DFT results

## CsLiMnTe2 (I-4m2, #119)
r²SCAN results
remark: not the ground state
volume per atom: 33.1 Å³ per atom

## 1T-hafnium disulphide, +3% uniaxial strain along [1-100]
DFT-LDA results
volume per atom: 21.1 Å³ per atom

## Ca4Bi6O13 (Amm2, #38), at 5 GPa
HSE results
volume per atom: 15.3 Å³ per atom

## La6InAgZn4 (I4/mmm, #139), -2.4% uniaxial strain along [001]
HSE results
volume per atom: 27.8 Å³ per atom

## Hf4ZnAlN2 (P-6m2, #187)
r²SCAN results
volume per atom: 15.6 Å³ per atom

## beta-YDS (C2/m, #12), -2% biaxial strain in the (001) plane
MACE-MPA-0 (machine-learned potential) results
volume per atom: 13.2 Å³ per atom
experiment: unstrained Y2Si2O7 (C2/m): volume 12.92 Å³/atom (280 K, diffraction)

## InAl3N2P2 (P3m1, #156)
GGA-PBEsol results
volume per atom: 16.4 Å³ per atom

## RuPdGa2 (Fm-3m)
HISS results
volume per atom: 13.6 Å³ per atom

## sodium diselenide (P63/mmc, #194)
HSE results
volume per atom: 25.7 Å³ per atom

## La2CF2 (P-3m1, #164)
rVV10 results
volume per atom: 18.5 Å³ per atom

## NaHgSbS4 (I-4, #82)
HSE results
volume per atom: 30.0 Å³ per atom

## V2CrW3Pt6 (C2/m, #12)
PET-OMat-S (machine-learned potential) results
remark: not the ground state
volume per atom: 14.9 Å³ per atom

## CaAg2Ge2 (I4/mmm, #139), -1% uniaxial strain along [110]
GGA-PBEsol results
volume per atom: 19.8 Å³ per atom
experiment: unstrained CaAg2Ge2 (I4/mmm): volume 20.49 Å³/atom (diffraction)

## pseudowollastonite-type strontium metasilicate, +0.8% biaxial strain in the (100) plane
rigid-ion Morse (force field) results
volume per atom: 15.5 Å³ per atom
experiment: unstrained SrSiO3 (C2/c): volume 14.92 Å³/atom (293 K, diffraction)

## LaAg3Si2 (Cmmm, #65)
GGA-PBEsol results
volume per atom: 18.8 Å³ per atom

## Mg2Cu2Al (Immm, #71)
EAM (force field) results
volume per atom: 17.7 Å³ per atom

## TaZr2TiN4 (Pmm2, #25)
GGA-PBEsol results
volume per atom: 10.8 Å³ per atom

## Ni4Au (C2/m, #12)
SevenNet-0 (machine-learned potential) results
volume per atom: 12.6 Å³ per atom

## Ti2Mo2CN (Imm2, #44)
optB88-vdW results
volume per atom: 12.6 Å³ per atom

## Mg4HgTe5 (R3m, #160)
r²SCAN results
volume per atom: 34.1 Å³ per atom

## Ba3Fe2PbO9 (P-3m1, #164)
r²SCAN results
remark: not the ground state
volume per atom: 13.3 Å³ per atom

## WMo2 (P-1, #2), +3% biaxial strain in the (010) plane
HSE results
volume per atom: 16.1 Å³ per atom

## SrCaO2 (I41/amd, #141)
rigid-ion Morse (force field) results
volume per atom: 15.3 Å³ per atom

## Cu4TiTe4 (I-42m, #121)
GGA-PBEsol results
volume per atom: 22.9 Å³ per atom